Computed values

- antifluorite Rb2Se (space group Fm-3m): r2SCAN ΔHf -1.26 eV per atom
- WMoO6 (space group P21/c): HSE06 calculated VBM–CBM gap 2.64 eV
- Ba2 Li6 Sr1 Te6 (space group R-3): r²SCAN+rVV10 mass density 4.29 g/cm³, energy relative to competing phases 17 meV per atom, E_coh 3.60 eV per atom
- Ge5 Hf2 Zr3 (space group R-3m): PBEsol G-modulus 46 GPa, elastic modulus (E) 124 GPa
- As2 Ce1 O8 Sr1 (space group I-4m2): r2SCAN atomic volume 14.2 Å3/atom
- F1 O7 Sb1 Zn5 (space group Pmn2_1): HSE06 calculated VBM–CBM gap 3.18 eV
- Cl6 Lu1 Tl1 (space group R-3): r2SCAN atomic volume 26.5 Å3/atom
- ZrMnGe (space group P63mc): r2SCAN G-modulus 57 GPa, elastic modulus (E) 146 GPa
- Al3 In2 O12 Y3 (space group Ia-3d), H interstitial defect: r2SCAN (remark: may include the filling of a band) binding energy of an extra hydrogen atom to the host lattice -2.80 eV
- C2 Sn1 Ta2 Zr1 (space group R-3m): PBEsol ΔHf -0.67 eV per atom
- Ca15PoS14 (space group P-3m1): r2SCAN atomic volume 23.7 Å3/atom
- HfV2O7 (space group Pa-3): HSE06 lowest E_f (antisite pair) 3.04 eV
- Cu1 Mo2 N3 (space group P-6m2): r2SCAN G-modulus 96 GPa, elastic modulus (E) 259 GPa
- Ir2 Ti1 (space group Cmmm): r2SCAN mass density 16.49 g/cm³, energy relative to competing phases 1 meV per atom, E_coh 7.14 eV per atom, DOS at EF 0.56 per eV per atom
- CuReO4 (space group P2/c): r²SCAN+U+rVV10 bulk elastic modulus 104 GPa [measured: CuReO4 (I41cd): bulk modulus = 26 GPa (295 K, synchrotron X-ray diffraction in a diamond anvil cell with helium)]
- In2 Te4 Y1 (space group R-3m): r²SCAN+rVV10 bulk elastic modulus 30 GPa
- Al3 Ge2 Pt6 Si1 (100) (space group P2_1): PBEsol work function Φ 4.71 eV
- Sc2Ti19Al39 (space group Pmmm), (100) surface: r2SCAN γ_surf 1.86 J m⁻²
- PdSiSe (space group Pca21): DD-RSH-CAM with spin-orbit coupling calculated VBM–CBM gap 0.17 eV
- Ge3 Rh2 Te3 (10-11) (space group R-3): r²SCAN+rVV10 (remark: may be polar) γ_surf 0.94 J m⁻²
- Hg1 Pd5 (space group Cm): LDA ΔHf -0.10 eV per atom
- Ge4 Te1 Y5 (space group Pmmn): PBEsol bulk elastic modulus 80 GPa
- I6 Pb1 Ti1 (space group C2/c): r2SCAN ε∞ (r2SCAN) 7.43
- Ag2 Hg1 S4 Si1 (space group Pc): r2SCAN mass density 5.30 g/cm³, energy relative to competing phases -12 meV per atom, E_coh 3.26 eV per atom
- AgBi2TaO4(TeO3)2 (space group P-1), (1-10) surface: r2SCAN γ_surf 0.38 J m⁻²
- 2H delafossite CuCoO2 (10-11), spin-restricted: r²SCAN+U γ_surf 1.81 J m⁻²
- Cs2 O7 Sc4 (space group P-31m): r²SCAN+rVV10 net magnetic moment μ 0.00 μB/atom
- Ag1 C1 O3 (111) (space group Cmcm): r2SCAN (remark: perhaps lowered by a distortion) γ_surf 0.28 J m⁻²
- kappa-Hf9Mo4Ge (10-10), terminated at a different atomic plane: r2SCAN γ_surf 2.14 J m⁻²
- Ca3CdO4 (space group Pm-3m), Na on Ca's site: the study of a defect (r²SCAN, against HSE06's band edges) formation energy of the defect with the Fermi level at mid-gap, under growth conditions that favour it -0.19 eV
- Ga1 Na1 O6 Si2 (space group Pbca): BEEF-vdW ΔHf -2.43 eV per atom
- La1 O9 P3 (space group C222_1): HSE06 calculated VBM–CBM gap 7.51 eV